crystal	symmetry	theory	volume [Å³ per atom]	expt.
monoclinic erbium chloride	C2/m	DFT-PBEsol	31.8	-
zircon-type YAsO4	I41/amd	revPBE	13.8	volume = 12.40 Å³/atom (diffraction)
Zn2In2S5	R3m	DFT-PBE	22.9	volume = 22.00 Å³/atom (diffraction)
calcite-type vanadium borate	-	MS2	9.0	volume = 8.64 Å³/atom (diffraction)